- CdPb2Cl2F4 (space group #139), pH: 7: a Pourbaix diagram (r2SCAN+rVV10, with tabulated energies of ions and oxides) energy above the Pourbaix hull at pH = 7 and E = 0.6 V 0.18 eV atom⁻¹, mole fraction of constituent elements other than O and H leached or evolved as gas at 0.6 V, pH 7 100 %, Pilling–Bedworth ratio for the O-containing solids formed at pH 7 and 0.6 V 0.0